{"formula": "BVO (BiVO4)", "sg": "P4/nbm", "case": "biaxial ε∥ = -2%, (001) plane", "xc": "MACE-MPA-0 (machine-learned potential)", "volume [Å3/atom]": 12.8, "observed": "unstrained BiVO4 (Pbcn): volume 13.44 Å³/atom (diffraction)"}
{"formula": "B5N2P3", "sg": "Imm2", "case": "biaxial ε∥ = +2%, (010) plane", "xc": "PET-OMAD-S (machine-learned potential)", "volume [Å3/atom]": 9.4}
{"formula": "LiAg2Bi", "sg": "Fm-3m", "xc": "PBE", "remark": "doubtful", "DOS near EF (about ±0.2 eV) [states/eV per atom]": 0.173}
{"formula": "K2PbCuBr6", "sg": "Fm-3m", "xc": "PBEsol", "remark": "doubtful", "DOS near EF (about ±0.2 eV) [states/eV per atom]": 0.192}
{"formula": "ReVS2Se2", "sg": "P3m1", "case": "at 1.5 GPa", "xc": "r2SCAN+rVV10", "calculated energy gap [eV]": 0.00}
{"formula": "Bi5AsSe3Te3", "sg": "P3m1", "case": "under biaxial strain of +3% in the (0001) plane, other dimensions fixed", "xc": "PBE+D3(BJ)", "energy relative to the unstrained structure [meV per atom]": 16.07, "average in-plane stress (σxx + σyy)/2 (tensile > 0) [GPa]": 2.829}
{"formula": "Ge", "sg": "P43212", "xc": "GFN1-xTB (tight binding)", "compression modulus [GPa]": 59, "observed": "bulk modulus 76 GPa (Ge-III, st12, pressure derivative fixed at 5, compression)"}
{"formula": "Sc2PBr", "sg": "Fmmm", "case": "at a pressure of 3 GPa", "xc": "LDA", "DOS near EF (about ±0.2 eV) [states/eV per atom]": 0.636}
{"formula": "Sn3ZnO4", "sg": "Pmm2", "xc": "LDA", "remark": "doubtful: it includes the strain energy of another functional's geometry", "formation energy per atom [eV per atom]": -1.43}
{"formula": "MoAs", "sg": "I41md", "xc": "SevenNet-0 (machine-learned potential)", "volume [Å3/atom]": 16.4}
{"formula": "Sc3GaO6", "sg": "R3", "case": "at 5 GPa", "xc": "r2SCAN+D3(BJ)-ATM", "remark": "doubtful", "CBM effective mass [m_0]": 0.96}
{"formula": "Al4MgZnO8", "sg": "F-43m", "case": "under biaxial strain of +2% in the (111) plane, other dimensions fixed", "xc": "PBE", "CBM effective mass [m_0]": 0.34}
{"formula": "La2YCu3O6", "sg": "C2/m", "xc": "LDA", "remark": "doubtful: it includes the strain energy of another functional's geometry", "formation energy per atom [eV per atom]": -2.59}
{"formula": "ordered Sn0.25Si0.25Ge0.5", "sg": "Pmm2", "case": "biaxial ε∥ = -2%, (010) plane", "xc": "r2SCAN", "volume [Å3/atom]": 24.2}
{"formula": "zinc-blende SiGe", "sg": "F-43m", "xc": "GFN1-xTB (tight binding)", "compression modulus [GPa]": 76}
{"formula": "CSi3", "sg": "R-3m", "xc": "LDA", "DOS near EF (about ±0.2 eV) [states/eV per atom]": 0.290, "modulus of rigidity (Hill average) [GPa]": 35.59, "aggregate Young's modulus Y (VRH) [GPa]": 97.89, "stiffness matrix element C11 [GPa]": 253.7, "stiffness matrix element C12 [GPa]": 102.8, "stiffness matrix element C13 [GPa]": 64.02}
{"formula": "MgZn4CdS6", "sg": "C2", "xc": "PBEsol", "average S-site bond length (4 nearest neighbors) [angstrom]": 2.378}
{"formula": "RbCdSb", "sg": "P4/nmm", "case": "fixed KCdSb cell", "xc": "PBEsol", "nearest-neighbor distance averaged over all atoms [angstrom]": 3.142, "average Rb-site bond length (9 nearest neighbors) [angstrom]": 3.638}
{"formula": "PdPtSi2", "sg": "Pmn21", "case": "biaxial ε∥ = +1%, (001) plane", "xc": "r2SCAN", "volume [Å3/atom]": 15.1}
{"formula": "NbNi9Al2", "sg": "P4/mmm", "xc": "optB88-vdW", "remark": "doubtful", "DOS near EF (about ±0.4 eV) [states/eV per atom]": 0.529}
{"formula": "WMoS2Se2", "sg": "P-6m2", "xc": "PBE+D3(BJ)", "stiffness matrix element C13 [GPa]": 12.05, "stiffness matrix element C33 [GPa]": 68.01, "stiffness matrix element C44 [GPa]": 22.70}
{"formula": "Sc2GaAlO6", "sg": "R3", "xc": "MACE-MPA-0 (machine-learned potential)", "volume [Å3/atom]": 10.7}
{"formula": "In5GaAs6", "sg": "Pm", "case": "biaxial ε∥ = +0.75%, (010) plane", "xc": "PET-OMAD-S (machine-learned potential)", "energy relative to the unstrained structure [meV per atom]": 1.046, "average in-plane stress (σxx + σyy)/2 (tensile > 0) [GPa]": 0.795}
{"formula": "MoVS2Se2", "sg": "P3m1", "case": "biaxial ε∥ = -1.2%, (0001) plane", "xc": "PBE+D3(BJ)", "remark": "doubtful: the average over energy may be far from the value at the Fermi level itself, and can even change the other way", "DOS near EF (about ±0.2 eV) [states/eV per atom]": 0.299, "spin polarisation of the electronic states near the Fermi level [%]": -27.38}